When BaAlF5 (P212121) is measured, the volume is 13.55 Å³/atom (diffraction). According to DFT (r2SCAN), monoclinic barium pentafluoroaluminate [C2/c, monoclinic] has a volume of 14.0 Å³/atom.
At the DFT (r2SCAN) level, orthorhombic intermetallic Eu2RhPd [Amm2, orthorhombic] shows a volume of 23.6 Å³/atom.
At the r2SCAN+rVV10 level, Na2FeF4 [Cm] shows a volume of 13.1 Å³/atom.
According to DFT (r2SCAN), trigonal Li3MnC (lithium manganese carbide) [P3m1, trigonal] has a volume of 15.2 Å³/atom.
Experimentally, La5Bi3Br (P63/mcm) has a volume of 31.03 Å³/atom (diffraction). At the DFT (r2SCAN) level, hexagonal La5Bi3Br (lanthanum bismuth bromide) [P63/mcm, hexagonal] shows a volume of 31.9 Å³/atom.
At the r2SCAN+U level, tetragonal RbCuF4 (rubidium copper fluoride) [I4/mcm, tetragonal] (spin polarization neglected) shows a volume of 17.1 Å³/atom.
According to DFT (r2SCAN), PaAl2 [I41/amd] has a volume of 19.6 Å³/atom.
According to r2SCAN+rVV10, CdFeTe2 [Pmc21] has a volume of 31.1 Å³/atom.
Experimentally, CNaO2 (P21/c) has a volume of 11.71 Å³/atom (140 K, diffraction). According to DFT (PBE), natroxalate (CNaO2) has a volume of 12.5 Å³/atom.
At the r2SCAN+rVV10 level, orthorhombic ordered Rb1.5Na0.5O [Ibam, orthorhombic] shows a volume of 23.9 Å³/atom.
At the DFT (r2SCAN) level, monoclinic Cs2O6SbTa [C2/m, monoclinic] shows a volume of 17.8 Å³/atom.
According to DFT (r2SCAN), orthorhombic LaNiGe (lanthanum nickel germanide) [Pnma, orthorhombic] has a volume of 19.5 Å³/atom.
At the r2SCAN+rVV10 level, orthorhombic Ag3Au2SbTe4 [Cmc21, orthorhombic] shows a volume of 26.6 Å³/atom.
According to DFT (r2SCAN), monoclinic LuCu5S4 (lutetium copper sulfide) [P21/m, monoclinic] has a volume of 16.6 Å³/atom.
According to DFT (r2SCAN), rhombohedral B2BeO6Sn [R-3, rhombohedral] has a volume of 8.5 Å³/atom.
According to DFT (r2SCAN), rhombohedral intermetallic EuPdAg4 [R3m, rhombohedral] has a volume of 19.7 Å³/atom.
At the DFT (r2SCAN) level, Ba2SrWO6 [P21/c] shows a volume of 15.8 Å³/atom.
When Sc2Co (I4/mcm) is measured, the volume is 19.04 Å³/atom (diffraction). According to DFT (PBE), tetragonal intermetallic Sc2Co [I4/mcm, tetragonal] has a volume of 18.6 Å³/atom.
According to DFT (r2SCAN), orthorhombic NaAcRe2O6 (sodium actinium rhenium oxide) [Pmn21, orthorhombic] has a volume of 12.4 Å³/atom.
In experiments on CaO (Fm-3m), the volume is 13.97 Å³/atom (293 K, diffraction). At the r2SCAN+rVV10 level, rock-salt CaO [Fm-3m] shows a volume of 13.7 Å³/atom.
In the lab, YTaO4 (P2/c) shows a volume of 12.21 Å³/atom (diffraction). According to hybrid DFT (HSE06), M'-YTaO4 [P2/c] has a volume of 12.3 Å³/atom.
At the DFT (PBE) level, cubic Ag3VSe4 (silver vanadium selenide) [P-43m, cubic] shows a volume of 29.9 Å³/atom.
At the DFT (r2SCAN) level, orthorhombic potassium tin iodide [Cmcm, orthorhombic] shows a volume of 41.7 Å³/atom.
According to DFT (r2SCAN), cubic Co3SnN (cobalt tin nitride) [Pm-3m, cubic] has a volume of 11.4 Å³/atom.
According to DFT (r2SCAN), Li2PtH2 [Immm] has a volume of 9.9 Å³/atom.
Experimentally, CsH (Fm-3m) has a volume of 32.40 Å³/atom (diffraction). At the DFT (r2SCAN) level, rock-salt CsH [Fm-3m] shows a volume of 32.4 Å³/atom.
At the DFT (r2SCAN) level, Nb5Ge3 [P63/mcm] shows a volume of 16.9 Å³/atom.
According to r2SCAN+rVV10, Ba4Bi2O [I4/mmm] has a volume of 36.9 Å³/atom.
In experiments on AuBiCa (F-43m), the volume is 26.80 Å³/atom (diffraction). According to DFT (r2SCAN), cubic AuBiCa has a volume of 27.4 Å³/atom.
According to r2SCAN+rVV10, cubic Cs2CuIrBr6 (cesium copper iridium bromide) [Fm-3m, cubic] has a volume of 28.0 Å³/atom.
According to DFT (r2SCAN), hexagonal Co6P3ScSi [P-6m2, hexagonal] has a volume of 11.4 Å³/atom.
At the DFT (PBE) level, orthorhombic CeTa3PtB4 (cerium tantalum platinum boride) [Imm2, orthorhombic] shows a volume of 13.2 Å³/atom.